boron nitride [Fmm2, #42] by MACE-MPA-0 (machine-learned potential) (remark: doubtful: it includes the strain energy of another functional's geometry) → formation enthalpy -1.33 eV/atom; vs experiment: BN (phase not stated): formation enthalpy = -59.97 kcal/mol, or -1.3 eV/atom (298 K, crystalline, fluorine bomb calorimetry)
ZnCdSb2O7 [Imma, #74] by r2SCAN → formation enthalpy -1.52 eV/atom
Co3NiSi4 [R3, #146] by rSCAN (remark: doubtful: it includes the strain energy of another functional's geometry) → formation enthalpy -0.47 eV/atom
LiAuTe [Fddd, #70] by PBEsol+D3 (remark: doubtful: it includes the strain energy of another functional's geometry) → formation enthalpy -0.38 eV/atom
InBC [P-6m2] by PBE → formation enthalpy 0.42 eV/atom
VCr7N8 [P3m1, #156] by optB88-vdW (remark: doubtful: it includes the strain energy of another functional's geometry) → formation enthalpy -0.98 eV/atom
AlB2-type zirconium diboride by BLYP → formation enthalpy -0.90 eV/atom; vs experiment: formation enthalpy = -279 kJ/mol (298 K, calorimetry)
WGe2 [I4/mmm] by PBE → formation enthalpy 0.08 eV/atom